Simulation summary

At the PBEsol level, a neutral cobalt monovacancy (V_Co) (next to 4 Co and 4 Fe) in Co₂Fe in #123 (calculated in a cell of 24 atoms) shows a density of states within about 0.4 eV of the Fermi energy of 0.924 states/eV per atom, a spin polarization near the Fermi level of -64.19 %, a total spin moment ms of the cell of 47.28 Bohr magnetons and a maximum spin magnetic moment on a single atom of 2.745 Bohr magnetons.
At the HSE06 level, CrPdAu2 in P4/mmm shows an aggregate shear-wave velocity VS of 1.819 km s⁻¹ and a ΘD (elastic) of 239.7 K.
At the PBEsol level, Ag3PO3 in R3c shows a calculated VBM–CBM gap of 1.24 eV.
According to LDA, Sc2Sb2Se3S3 in Pm has a V/N of 23.3 Å3/atom.
At the PBEsol level, SnLa₄Se₃ in #139 shows a C33 of 174.0 GPa, a C44 of 19.45 GPa, a Poisson's ratio (Hill) of 0.278, a polycrystalline P-wave velocity of 4.194 km s⁻¹, an aggregate shear-wave velocity VS of 2.326 km s⁻¹ and a ΘD (elastic) of 251.0 K.
At the HSE06 level, SnAl₂Sr₃Ge (100) in #44 (t_film = 6.5 Å) shows a work function φ of 3.15 eV.
At the r²SCAN+rVV10 level, NaLiTe in P4/nmm shows a hole effective mass mh* harmonically averaged over directions of 0.521 m0.
According to OFR2, a neutral palladium monovacancy (V_Pd) in In₃Pd₂Sc₃ in #189 (relative to the pure elements, supercell of 24 atoms) (remark: doubtful: it includes the strain energy of another functional's geometry) has a formation energy E_f of 2.06 eV.
According to HSE03, TiZr₄N₅ (110) in #87 (t_film = 20.1 Å) has a work function φ of 2.20 eV.
According to HSE06, a neutral O interstitial in Sr2LuWO6 in C2/m (30-atom cell, from the pure elements) (remark: doubtful: it includes the strain energy of another functional's geometry) has a formation energy E_f of -3.33 eV.
At the r²SCAN level, a neutral In-on-Ti antisite in Ti2In2N in R-3m (35-atom cell) shows a density of states within about 0.4 eV of the Fermi energy of 0.429 states/eV per atom.
At the HSE06 level, Ni₂Co₃Ir (112̄0) in #156 (t_film = 5.1 Å) (remark: doubtful: the run may have ended in a false, metastable or unconverged electronic or spin state) shows a maximum spin magnetic moment on a single atom of 2.209 Bohr magnetons.
At the SevenNet-0 (machine-learned potential) level, CaSrCsO₆I in #146 shows a V/N of 17.5 Å3/atom.
At the PET-OMAD-S (machine-learned potential) level, Mo₃WC₄ in #31 shows a VRH shear modulus G of 221.5 GPa, an isotropic Young's modulus in the Voigt–Reuss–Hill (VRH) scheme of 544.5 GPa, a Poisson's ratio (Hill) of 0.229, a polycrystalline P-wave velocity of 7.722 km s⁻¹, an aggregate shear-wave velocity VS of 4.577 km s⁻¹ and a ΘD (elastic) of 695.8 K.
At the PBEsol level, Sn₂Sc₂Mg in #127 shows a V/N of 22.6 Å3/atom.
According to PBEsol+DMFT, Ni₃Co₃FeMn in #12 has a long-time d-shell moment in the paramagnet (maximum over sites) of 2.917 Bohr magnetons and an instantaneous d-shell moment (maximum over sites) of 3.239 Bohr magnetons.
According to PET-MAD-S 1.6 (machine-learned potential), cadmium at the indium position (Cd_In) (next to 4 Ga and 8 In) in BiGaIn₆ in #123 (1 out of 24) has a ΔE_sub of 0.01 eV.
According to r²SCAN, V6NiP in P3 has a ΔHf of -0.41 eV atom⁻¹.
According to HSE06, a neutral aluminum monovacancy (V_Al) in Al₂Zn₂MgBa in #164 (relative to the pure elements, supercell of 24 atoms) (remark: doubtful: it includes the strain energy of another functional's geometry) has a formation energy E_f of 0.65 eV.
At the HSE06 level, CdCu₂GeSSe₃ (010) in #8 (t_film = 4.0 Å) shows a ⟨dNN⟩ of 2.299 Å, a separation of the film's two opposite outermost atomic planes of 3.881 Å and a smallest interatomic separation of 2.217 Å.
According to BLYP, CuZrLa (001) in #63 (t_film = 9.9 Å) has a work function φ of 2.26 eV.
At the HSE06 level, InCuAg₄ (112̄0) in #156 (t_film = 4.4 Å) (remark: doubtful) shows a work function φ of 4.36 eV.
According to r²SCAN+SOC, IrTi₄Zr (010) in #12 (t_film = 4.5 Å) (remark: doubtful: it includes the strain energy of another functional's geometry) has a γ_surf of 1.89 J/m².
As measured, WFeO4 (P2/c) has an ordered moment of 4.75 μB (for Fe, 30 K, neutron powder diffraction). According to r²SCAN, ferberite (WFeO₄) in #13 has a spin polarization near the Fermi level of -95.19 % and a maximum spin magnetic moment on a single atom of 3.546 Bohr magnetons.
At the r²SCAN+D3(BJ) level, a free-standing 2D crystal of Ti₂SbTe₂ in #166 (N = 2 layers) shows a density of states within about 0.2 eV of the Fermi energy of 0.595 states/eV per atom.
According to HSE06, lithium at the silver position (Li_Ag) in AgTi₂ in #139 (1 out of 9) has a ΔE_sub of 0.41 eV.
At the PBEsol level, Zr₂HfS₆ (112̄0) in #164 (t_film = 4.7 Å) (remark: doubtful: the gap is so narrow that the bands may be crossed or inverted) shows a calculated VBM–CBM gap of 0.08 eV.
According to r²SCAN+rVV10, GaNi₂P (010) in #14 (t_film = 8.4 Å) has a work function φ of 4.87 eV.
At the PBEsol level, the (010) surface of CdZn4S2Te3 in Cm (8.3 Å film) shows a CBM depth below vacuum of 3.62 eV.
According to PBEsol, NbNi4P2 in P42/mnm (remark: without LO-TO splitting) has a highest-frequency Γ mode without LO–TO splitting of 436 cm⁻¹.
At the PBEsol level, AlIr₂NbCa in #22 shows a density of states within about 0.4 eV of the Fermi energy of 0.717 states/eV per atom.
At the PET-MAD-S 1.6 (machine-learned potential) level, Tl₃Fr₂I₅ in #12 shows a ΔHf of -1.26 eV atom⁻¹.